DFT results

When 1T-HfSe2 in P-3m1, #164 (-1.5% axial strain in the [11-20] direction) is calculated with rev-vdW-DF2, the total energy per atom referenced to zero strain is 2.146 meV/atom and the axial stress under uniaxial loading (tensile positive) is -1.864 GPa.
We ran HSE06@PBE on α-LiH2N in I-4 (at 6 GPa) and found that its computed minimum direct band gap is 5.683 eV.
When TaTiO4 in P-421m, #113 (-2.25% biaxial (001) strain at constant perpendicular cell length) is calculated with SCAN, the maximum local spin moment is 0.799 μB.
We ran GGA-PBE on cotunnite-type BaF2 and found that its average volume per atom is 18.2 A^3/atom. Measurements on BaF2 (Fm-3m) find a volume of 19.86 Å³/atom (diffraction).
We ran LDA on SnSi2Ge3 in Cm, #8 (50% unlike-species pairs, Cm ordering) and found that its average volume per atom is 22.6 A^3/atom.
When AgW3 in P2/m, #10 is calculated with rev-vdW-DF2, the density of states N(E) averaged over approximately E_F ± 0.2 eV is 0.641 states/eV per atom.
When NbRuSr2O6 in P4/mmm, #123 is calculated with r²SCAN, the total magnetic moment per atom is 0.12 μB/atom.
We ran LDA on ZnSn4Se5 in I4/mmm, #139 (at 3 gigapascals) and found that its average volume per atom is 23.2 A^3/atom.
When Ti5Co11 in P4mm (-0.8% biaxial strain in the (100) plane) is calculated with PET-OMat-S (machine-learned potential), the total energy per atom referenced to zero strain is 0.933 meV/atom and the average in-plane stress (σ_xx + σ_yy)/2 (tensile > 0) is -1.571 GPa.
When Ti3WSi4 in Pmm2, #25 (+1% biaxial (010) strain at constant perpendicular cell length) is calculated with PW91, the density of states N(E) averaged over approximately E_F ± 0.2 eV is 0.504 states/eV per atom.
We ran HSE06 on GeSiS4 in I-4 (+2.4% uniaxial strain along [110]) and found that its computed energy gap is 3.59 eV.
We ran GGA-PBEsol on Pd3Lu in Pm-3m, #221 and found that its average volume per atom is 16.1 A^3/atom. As measured, it has a volume of 16.35 Å³/atom (diffraction).
When Ta2Zr in I4/mmm, #139 (-3% axial strain in the [001] direction) is calculated with GGA-PBEsol, the density of states N(E) averaged over approximately E_F ± 0.2 eV is 1.357 states/eV per atom, the Fermi-surface average of v_F is 3.543 10⁵ m/s, the total energy per atom referenced to zero strain is 7.829 meV/atom and the axial stress under uniaxial loading (tensile positive) is -4.198 GPa.
We ran GGA-PBEsol on SnSi3Ge4 in Amm2, #38 (-2% isotropic strain within the (010) plane) and found that its total energy per atom referenced to zero strain is 8.593 meV/atom and its average in-plane stress (σ_xx + σ_yy)/2 (tensile > 0) is -2.976 GPa.
We ran mBJ on MnI2 in C2/m and found that its orientationally averaged effective hole mass (harmonic average) is 0.813 m_e and its maximum local spin moment is 4.438 μB. As measured, MnI2 (hexagonal, P-3m1) has an ordered moment of 4.6 μB (for Mn, neutron diffraction).
When GaAlN2 in Cm (+0.5% uniaxial strain along [010]) is calculated with GGA-PBEsol, the length of lattice vector a is 16.32 angstrom, the lattice constant b is 3.162 angstrom, the cell parameter along the c axis is 5.089 angstrom, the density ρ is 4.733 g/cc, the avg. NN distance r_NN is 1.905 angstrom and the smallest first-neighbour distance of gallium is 1.936 angstrom.
We ran SevenNet-0 (machine-learned potential) on Sn3In3ZrSr in P4mm, #99 and found that its lowest zone-centre optic mode frequency (negative when imaginary) is -35.46 1/cm.
We ran GGA-PBEsol on HgAs2O6 in P-31m, #162 (+0.75% isotropic strain within the (0001) plane) and found that its average volume per atom is 11.7 A^3/atom. Measurements on unstrained HgAs2O6 (P-31m) find a volume of 11.28 Å³/atom (293 K, diffraction).
When SnGeSe4 in I-4, #82 (+0.75% isotropic strain within the (001) plane) is calculated with GGA-PBE, the average electron effective mass is 0.28 m_e.
When rock-salt LiCl in Fm-3m, #225 (-2% isotropic strain within the (001) plane) is calculated with r²SCAN, the orientationally averaged effective hole mass (harmonic average) is 1.110 m_e, the total energy per atom referenced to zero strain is 3.043 meV/atom and the average in-plane stress (σ_xx + σ_yy)/2 (tensile > 0) is -1.533 GPa.
We ran WC on MoTa in R-3m, #166 and found that its computed energy gap is 0.00 eV.
When SiGe in Ama2 (+4.5% shear strain between [001] and [010]) is calculated with GFN1-xTB (tight binding), the total energy per atom referenced to zero strain is 7.067 meV/atom and the stress in shear is 2.166 GPa.
We ran PBE+D4+SOC on a freestanding sheet of CdMgCl4 and found that its ionization energy is 7.86 eV.
When BiCuO2 in P4mm, #99 is calculated with GGA-PBEsol, the density of states N(E) averaged over approximately E_F ± 0.2 eV is 0.182 states/eV per atom and the Fermi-surface average of v_F is 5.295 10⁵ m/s.
When h-BN in P63/mmc (+3% biaxial strain in the (0001) plane) is calculated with r2SCAN+rVV10, the length of lattice vector a is 2.576 angstrom, the cell parameter along the c axis is 6.573 angstrom, the density ρ is 2.181 g/cc, the avg. NN distance r_NN is 1.487 angstrom, the smallest first-neighbour distance of nitrogen is 1.487 angstrom and the maximum distance from N to its first-shell neighbors is 1.487 angstrom. As measured, unstrained BN (hexagonal, graphite-type, P63/mmc) has a = 2.504, c = 6.6 Å. As measured, unstrained BN (layered, graphite-like, P63/mmc) has a density of 2.25 g/cm³.
When Zn3HgS4 in P-4m2, #115 (+2.4% biaxial (001) strain at constant perpendicular cell length) is calculated with CHGNet 0.3.0 (machine-learned potential), the lowest zone-centre optic mode frequency (negative when imaginary) is 31.72 1/cm.
When EuPdCdHg in F-43m is calculated with MACE-MPA-0 (machine-learned potential) (remark: without LO-TO splitting), the top zone-centre optical mode is 98 1/cm.
We ran Stillinger-Weber (force field) on Cd2SSe in I212121, #24 (+2% isotropic strain within the (001) plane) and found that its average volume per atom is 26.9 A^3/atom.
We ran HSE06@PBE on a freestanding sheet of BiSb5Te9 (+1% in-plane uniaxial strain perpendicular to the shortest lattice vector) and found that its computed minimum direct band gap is 1.274 eV.
We ran GGA-PBEsol on Ga3InP4 in R3m, #160 (+1.5% isotropic strain within the (0001) plane) and found that its orientationally averaged effective hole mass (harmonic average) is 0.200 m_e, its total energy per atom referenced to zero strain is 4.816 meV/atom and its average in-plane stress (σ_xx + σ_yy)/2 (tensile > 0) is 2.450 GPa.
When Ru2FeNi in C2/m is calculated with PW91, the total magnetic moment per atom is 0.57 μB/atom.
We ran GGA-PBE on InAgSeS in I212121, #24 (remark: doubtful: the gap is so narrow that the bands may be crossed or inverted) and found that its computed minimum direct band gap is 0.138 eV.